HfZrSeTe3 (P3m1), 2 + 2 superlattice / PBE+D3(BJ) / formation energy from the elements: -0.97 eV atom⁻¹
AlInGa2SbAs3 (P3m1), 3 + 3 superlattice / SevenNet-0+D3(BJ) (machine-learned potential) / formation energy from the elements: -0.22 eV atom⁻¹
SnS2, 2D form / rVV10 (remark: doubtful: it includes the strain energy of another functional's geometry) / formation energy from the elements: -0.40 eV atom⁻¹
orthorhombic SnGeSeTe (Pmc2_1, #26) / r2SCAN meta-GGA (remark: doubtful: it includes the strain energy of another functional's geometry) / formation energy from the elements: -0.18 eV atom⁻¹
TiWAlC (P63mc) / r2SCAN meta-GGA / formation energy from the elements: -0.53 eV atom⁻¹
tetragonal NbP (I4_1md, #109) / DFT (PBEsol) / formation energy from the elements: -1.11 eV atom⁻¹
tetragonal NiAuMgZn (P4/mmm, #123), superlattice, 1/1 stacking / DFT (PBE) / formation energy from the elements: -0.29 eV atom⁻¹
trigonal Ge4S4Se3Te (P3m1, #156) / DFT-LDA / formation energy from the elements: -0.22 eV atom⁻¹
Heusler Co2FeGe (Fm-3m) / DFT (PBE) / formation energy from the elements: -0.16 eV atom⁻¹ [expt.: formation enthalpy = -46.39 kJ/mol (powder, 298 K, high-temperature direct synthesis calorimetry)]
LaCeCl6 (P-6) / MACE-MPA-0 (machine-learned potential) / formation energy from the elements: -2.48 eV atom⁻¹
orthorhombic Sc2TaNbO8 (Cmmm, #65), superlattice, 2/2 stacking / MACE-MPA-0 (machine-learned potential) / formation energy from the elements: -3.23 eV atom⁻¹
orthorhombic In2Al2SbAsP2 (Pmm2, #25), superlattice, 3/3 stacking / TPSS (remark: doubtful: it includes the strain energy of another functional's geometry) / formation energy from the elements: -0.27 eV atom⁻¹
half-Heusler LuPtBi / SevenNet-l3i5 (machine-learned potential) / formation energy from the elements: -1.00 eV atom⁻¹
CoRhNi2Cu2 (Pmm2), 1 + 1 superlattice / PET-OMat-S (machine-learned potential) / formation energy from the elements: 0.09 eV atom⁻¹
BaSrMo2O6 (P4/mmm) / DFT (PBEsol) / formation energy from the elements: -2.53 eV atom⁻¹
orthorhombic PdAuSn8 (C222, #21) / SCAN (remark: doubtful: it includes the strain energy of another functional's geometry) / formation energy from the elements: -0.11 eV atom⁻¹